DFT results

crystal  space group  theory  result  experiment
Ca2Au2Pb  P4/mbm  r²SCAN  mean atomic volume 24.9 Å3/atom  volume 24.72 Å³/atom (293 K, diffraction)
Ti6ZnGa  Pm-3  r²SCAN  C11 230 GPa; C12 59.8 GPa; C44 68.9 GPa  -
MgNi4Ag  F-43m  r²SCAN  C11 233 GPa; C12 109 GPa; C44 80.3 GPa  -
Ba2LaGaTe5  Cmc21  r²SCAN+rVV10  valence-band separation E_v1 − E_v2 0.00 eV  -
CdZnSi2As4  I-4  r²SCAN  valence-band separation E_v1 − E_v2 0.05 eV  -
BaZn2As2  Fddd  r²SCAN+rVV10  avg. Bader charge (Ba) 1.37 e; avg. Bader charge (Zn) 0.50 e; avg. Bader charge (As) -1.18 e  -
K2Cr2O7  C2/c  r²SCAN  mean atomic volume 16.1 Å3/atom  volume 16.30 Å³/atom (293 K, diffraction)
Pd6Au2Bi  C2/m  r²SCAN  mean atomic volume 16.6 Å3/atom  -